Computed values

[LDA] VPtTe4 (P2/m), +1.5% biaxial strain in the (100) plane: calculated energy gap = 0.00 eV
[HSE06@PBE] Na3BN2 (P21/c), +1.6% biaxial strain in the (100) plane, other dimensions held: calculated energy gap = 2.74 eV
[r2SCAN+D3(BJ)-ATM] CaSrTi2O6 (Amm2), -1% biaxial strain in the (001) plane: calculated energy gap = 2.51 eV
[HSE06@PBE] GeSi3O8 (Cmmm), +3% biaxial strain in the (010) plane, other dimensions held: calculated energy gap = 4.71 eV
[PBE0@PBE] Sn3S5Se (P3m1), -0.75% biaxial strain in the (0001) plane: calculated energy gap = 2.09 eV
[WC] CdGeAs2 (Fdd2): calculated energy gap = 0.00 eV [measured: CdGeAs2 (I-42d): band gap 0.57 eV]
[PBE] Rb2Se (Fm-3m), on the lattice of Rb2S: calculated energy gap = 2.09 eV
[r2SCAN] 1T-TiSSe: calculated energy gap = 0.00 eV
[r2SCAN] PbGe15 (P3m1): calculated energy gap = 0.00 eV
[rev-vdW-DF2] BaInNH2 (P-6m2): calculated energy gap = 0.00 eV
[AM05] Ti4Al2CN (P-3m1), at 10 GPa: calculated energy gap = 0.00 eV
[GW (G₀W₀@PBEsol)] KLaHf2O6 (Amm2): calculated energy gap = 5.38 eV